compound; symmetry; system; method; remark; largest local spin magnetic moment μ_spin [μB]; experiment
potassium manganese trichloride (KMnCl₃); P1̄; -; r²SCAN+rVV10; -; 4.378; KMnCl3 (β, Pnma): ordered moment 3.78 μB (for Mn, spiral magnetic structure)
Mn₂GeI₆; P3̄1m; 2D sheet, thickness 1 layer; r2SCAN meta-GGA; not the ground state; 4.633; -
EuHgPb; P6₃mc; (101̄0)-oriented surface, thickness t = 17.2 Å; DFT (PBEsol); -; 6.934; -
Na₂SrCoO₄; I4̄; -; r2SCAN meta-GGA; -; 2.076; -
V2CdBr6; C2/m; sheet, 1 layer; r²SCAN+D3(BJ)-ATM; not the ground state; 2.709; -
Y15PbN16; Im-3m; -; SCAN; doubtful; 0.076; -
Ba₂UCuO₆; I4/m; (100)-oriented surface, thickness t = 8.5 Å; HSE06 hybrid DFT; doubtful: the result may have an error that comes from the set-up or the analysis; 0.622; -
Cs₂LiMnO₄; Cmc2₁; -; DFT (PBEsol); -; 1.443; -
NaGdSe2; R-3m; (11-20) surface, 4.1 Å film; HSE06 hybrid DFT; -; 7.040; -
MnB4O7; Cmcm; -; DFT-LDA; -; 4.506; -
Mn4CoNiAl2; P-4m2; -; HSE06 hybrid DFT; doubtful; 3.856; -
gadolinium(III) sulfide (Gd₂S₃); Pnma; -; DFT (PBEsol); -; 6.926; -
RbVP₂S₇; C2; -; DFT (PBEsol); -; 1.663; -
Co₂AsO₄Cl; P2₁/m; -; LDA+U; -; 2.696; -
NiTa2O6; P42/mnm; (001) surface, 9.0 Å film; DFT (PBEsol); -; 1.511; -
SrNi₂TeO₆; R3; -; r²SCAN+rVV10; -; 1.625; -
TmCrO4; I41/amd; (110) surface, 5.0 Å film; DFT (PBEsol); -; 1.461; -
MnPdTe₄; -; (010) thin film, ~8 Å slab cut parallel to the {11-20} planes of the hexagonal parent structure; DFT (PBEsol); -; 3.435; -
rock-salt SrO; Fm-3m; As substituting for O, 1 in 16; PBEsol+D3(BJ); -; 0.515; -
Sr₄IrO₆; R3̄c; point defect Ag_Ir, substituted fraction x = 1/4; r2SCAN meta-GGA; -; 0.748; -
SrCu₃O₄; Cmmm; -; r2SCAN meta-GGA; -; 0.573; -
Rb₂IrClBr₅; I4mm; -; DFT-LDA; doubtful: the smearing may have much effect on the result; 0.000; -
Mg₂VO₃; C2/m; point defect Mg_V[0], 48-atom host supercell; SCAN0; -; 2.604; -
huntite-type TmAl₃B₄O₁₂; -; -; TASK; -; 1.906; -
H2Cu3O2F4; P21/c; -; r2SCAN meta-GGA; not the ground state; 0.759; -
Sr2FeNbO6; P21/c; neutral Sr-on-Nb antisite, 40-atom cell; HSE12; "not the ground state; doubtful"; 4.188; -
L12 FePd3; Pm-3m; -; rev-vdW-DF2; -; 3.212; ordered moment 2.86 μB (Cu3Au type, for Fe)
RbAmO₂F₂; R3̄m; (112̄0)-oriented surface, thickness t = 4.2 Å; HSE12s; -; 3.510; -
Ba2NiOsO6; Fm-3m; -; sX-LDA; -; 1.825; ordered moment 2.13 μB (for Ni, 5 K, neutron powder diffraction in 45 kOe)
InCrGaF₆; C2; -; r2SCAN meta-GGA; -; 3.320; -
HfTi2Pt4Sb4; I-42m; Nb substituting for Ti, 1 in 8; HSE06 hybrid DFT; -; 0.670; -
UAs; Pm-3m; (110) surface, 9.8 Å film; DFT (PBEsol); doubtful: the result may have an error that comes from the set-up or the analysis; 2.225; -